First-principles data

Calculations on rutile titanium dioxide in P4₂/mnm, No. 136 with WC yield a computed band gap of 1.80 eV. Experimentally, it has a band gap of 3.0 eV (rutile).
With DFT (PBEsol), we obtain for In₂GaAlO₆ in R3, No. 146 a computed band gap of 2.11 eV.
With PBE0@PBE, we obtain for 3R-WS2 in R3m a computed band gap of 2.14 eV. In experiments on it, the optical gap is 2.07 eV (3R).
Calculations on 2H-tin disulfide (-0.8% isotropic strain within the (0001) plane) with GW (G0W0@LDA) yield a computed band gap of 2.14 eV. In experiments on unstrained SnS2 (P-3m1), the band gap is 2.34 eV (indirect absorption edge at 5-300 K).